Computed values

AgInTe₂ (R3m) (biaxial ε∥ = -0.8%, (11-20) plane) was studied in AM05, where its volume equals 27.1 Å³ per atom. When unstrained AgInTe2 (I-42d) is measured, the volume is 33.02 Å³/atom (diffraction). PtGe₂ (P6/mmm) was studied in PBE, where its energy of formation equals 0.24 eV per atom. Within PBEsol, Rb₂SbNbO₆ (Fm-3m) (remark: without LO-TO splitting) is found to have a top optical phonon of 798 cm⁻¹. Sn₃GeSi₂N₈ (Pm) was studied in PBE0@PBE, where its computed smallest direct gap equals 3.227 eV.